Simulation summary

Al$_4$S$_4$TeSe (space group Imm2) by r2SCAN → lowest optical phonon at the zone centre (negative if imaginary) 59.86 cm⁻¹, mean electronic relative permittivity 4.674, long-wavelength refractive index (mean over directions) 2.162
Mg$_5$S$_2$Se$_2$Te (space group R3m) by r²SCAN+D3(BJ) → hole mass (harmonic mean over directions) 0.505 m_e
SnZr$_3$S$_8$ (space group C2/m) by r²SCAN+D3(BJ) (remark: without LO-TO splitting) → highest zone-center phonon frequency 356 cm-1
diphosphorus trisulfide (space group Pnma) by SCAN+rVV10 → calculated band gap 0.97 eV
Al$_2$CS (space group P-4m2), +6.75% shear strain between [001] and [110] by HSE06 → calculated band gap 0.97 eV
Nb2Zn (space group I4/mmm) by WC → density of states within about 0.2 eV of the Fermi level 0.850 states/eV per atom, mean Fermi velocity 2.910 10⁵ m/s
cubic BaF2 (space group Fm-3m), started as fluorite by PET-OMAD-S (machine-learned potential) → shear modulus (Hill average) 22.17 GPa, Young's modulus (Hill average) 59.59 GPa, elastic constant C11 91.70 GPa, elastic constant C12 49.51 GPa, elastic constant C44 22.92 GPa, Poisson's ratio (Hill average) 0.344; vs observed: shear modulus = 25.5 GPa (298 K, ultrasonic pulse superposition), Young's modulus = 65.3 GPa (single crystal, in the (111) plane, from single-crystal elastic compliances), C11 = 90.7 GPa (293 K), C12 = 41 GPa (frankdicksonite, single crystal, 298 K), C44 = 24.95 GPa (CaF2 type, single crystal, 295 K), Poisson's ratio = 0.3
strontium peroxide (space group Immm), +2% uniaxial strain along [100] by MACE-MPA-0+D3(BJ) (machine-learned potential) → volume 15.5 Å³/atom; vs observed: unstrained SrO2 (I4/mmm): volume = 13.76 Å³/atom (diffraction)